DFT results

## TaMoSe₂Te₂ (space group No. 156), neutral tellurium on the selenium site (Te(Se)) (next to 3 Mo), 24-atom supercell, elemental reference states
PET-OMat-S (machine-learned potential) results
remark: doubtful: it includes the strain energy of another functional's geometry
E_form: 0.49 eV

## monoclinic LiYO2 (space group P21/c), (010) surface, 12.2 Å film
PBEsol results
calculated minimum direct band gap: 3.030 eV

## ordered NaAgSe₀.₅Te₀.₅ (space group No. 99)
HSE06@PBE results
calculated energy gap: 0.93 eV

## Nb₂CN (space group No. 166), (10-10) face, d_slab = 4.5 Å
PBEsol results
surface energy: 3.06 J m⁻²

## AlBAs₂ (space group No. 160), (11-20) face, d_slab = 5.5 Å
PBE results
remark: doubtful: it includes the strain energy of another functional's geometry
surface energy: 0.54 J m⁻²

## orthorhombic GeSe, two-dimensional structure, thickness of 4 layers
rev-vdW-DF2 results
conduction band minimum below the vacuum level: 3.91 eV
observed: GeSe (Pnma): electron affinity 4.27 eV (ionisation energy less the band gap)

## KZn₂Ga₂ (space group No. 129), (100) face, d_slab = 4.4 Å
PBE results
surface energy: 0.41 J m⁻²

## ordered Al₀.₇₅In₀.₂₅As₀.₅Sb₀.₅ (space group No. 42)
PBE results
directional harmonic mean hole mass ⟨1/mh*⟩⁻¹: 0.115 m₀
In₂AsSb–Al₂AsSb mixing energy (P-4m2 endmembers as reference): 5.518 meV per atom

## PdPt₃Ge₂Si₂ (space group No. 6)
PBEsol results
heat of formation: -0.61 eV atom⁻¹

## Sr3SeTe2 (space group P-6m2), neutral Sr vacancy (next to 3 Se and 3 Te), 24-atom cell
PBEsol results
remark: doubtful: the moment doesn't fit the electron count, so bands are partly filled on this k-mesh
total spin magnetic moment of the cell: 0.922 μB
maximum local spin moment: 0.109 μB

## cinnabar HgTe (space group No. 152)
PBE results
heat of formation: -0.10 eV atom⁻¹
observed: HgTe (cubic, F-43m): formation enthalpy -32.2 kJ/mol (298 K)

## TiTaSi₄ (space group No. 38)
PBEsol results
mean density of states in a window of roughly ±0.4 eV centred on EF: 0.404 states/eV per atom